Calculations on Fe3Al (Fm-3m) with OFR2 yield a theoretical band gap of 0.0 eV. When it is measured, the band gap is 0 eV (metallic, no gap).

Calculations on InPS4 (I-4) with r²SCAN yield a volume of 25 Å³ per atom. In experiments on it, the volume is 23.87 Å³/atom (diffraction).

Calculations on CaSbO2I (Cmcm) with HSE06 yield a theoretical least direct gap of 4.07 eV.

With r²SCAN, we obtain for Fe5Si2B (I4/mcm) (element: Fe) a range of the isomer shifts of ⁵⁷Fe's sites of 0.18 mm/s and a quadrupole splitting of ⁵⁷Fe of 1.24 mm/s.

With r²SCAN, we obtain for the (311) surface plane of TaVNi (Amm2) (ISPIN = 1) a surface energy of 2.9 J/m².

With a learned potential, quasi-harmonic to first order, on a structure that the potential relaxed and DFT didn't, we obtain for ZnAlPS (R3m) a mean linear thermal expansion at 300 K by a learned potential of 4.9 10⁻⁶/K, a mean linear thermal expansion from 300 to 1000 K by a learned potential of 5.9 10⁻⁶/K, a mean Grüneisen parameter at 300 K by a learned potential of 0.71, a thermal pressure coefficient at 300 K by a learned potential of 1.25 MPa/K, a thermal expansion along a at 300 K by a learned potential of 4.9 10⁻⁶/K and a thermal expansion along b at 300 K by a learned potential of 4.9 10⁻⁶/K.

With r²SCAN, we obtain for Ti4ZnGa5 (P4/m) a shear modulus of 81 GPa and a Young's modulus of 199 GPa.

Calculations on HgCd4S5 (R3m) with HSE06+D3 yield a theoretical least direct gap of 1.58 eV, a density of 5.48 g/cm³ and an energy above competing phases of 4 meV/atom. In experiments on HgCd4S5 (phase not stated), the density is 5.492 g/cm³ (orthorhombic, X-ray density from lattice parameters).

Calculations on Ta2VO6 (P42/mnm) with PBEsol+DMFT at 600 K yield a magnetic ions' share of the states at the poorer edge of the gap by DMFT, taken as 0 if there is no gap or a wide band sets it of 8 %.

Calculations on the (103) surface plane of CsCu4S3 (P4/mmm) with r²SCAN (remark: perhaps lowered by a distortion) yield a surface energy of 0.3 J/m².

With r²SCAN, we obtain for Sc6MgNi2 (Immm) a volume of 21 Å³ per atom.

Calculations on the (100) surface plane of Cd2Ge2Sb3N (C2) with PBEsol yield a work function of 4.6 eV.

Calculations on the (0001) surface plane of LiYS2 (R-3m) with r2SCAN+rVV10 yield an ionization energy of 5.0 eV.

With PBEsol, we obtain for tau4-FeAl3Si2 (Pbcn) a density of 3.77 g/cm³, an energy above competing phases of -21 meV/atom and a states at Fermi level of 0.30 per eV per atom.

Calculations on SrMoO3 (Imma) with PBEsol+DMFT at 600 K yield a magnetic ions' share of the states at the poorer edge of the gap by DMFT, taken as 0 if there is no gap or a wide band sets it of 0.00 %.

Calculations on Ra8Sb4O17 (Cm) with GW (G0W0 from r2SCAN) yield a theoretical band gap of 3.8 eV.